| Compound | Symmetry | System | Method | Result | experiment |
|---|---|---|---|---|---|
| AgCa2Y(110) | #99 | 7.7 Å slab | r²SCAN | mean distance to the closest neighbouring atom 3.208 angstrom; slab thickness between the outermost nuclei 5.460 angstrom; min. internuclear distance 2.949 angstrom | - |
| Al2CoCuNi(11-20) | #156 | 7.8 Å slab | PET-OMat-S (machine-learned potential) | E_surf 1.53 J/m² | - |
| In2AlPAs2 | P-3m1 | neutral P interstitial, 24-atom cell, from the pure elements | r²SCAN | defect formation energy 0.40 eV | - |
| MgRh4Se8(001) | #216 | 15.6 Å slab | r2SCAN+SOC | DOS near E_F (about ±0.2 eV) 0.568 states/eV per atom | - |
| β-GaTe | - | - | PBEsol | calculated width of the largest electronic gap close to E_F 0.291 eV; calculated HOMO-LUMO gap 0.291 eV | GaTe (P63/mmc): smallest direct gap = 1.45 eV (film, optical transmission) |
| BaLi2Sb2Sr(11-20) | #164 | 4.8 Å slab | r2SCAN+D3(BJ)-ATM | E_surf 0.69 J/m² | - |
| Ba3MnN3(0001) | #176 | 10.9 Å slab | r²SCAN | highest spin magnetic moment among all atomic sites 1.310 μB | - |
| TaTi3W4(100) | #35 | 6.3 Å slab | EAM (force field) | E_surf 2.32 J/m² | - |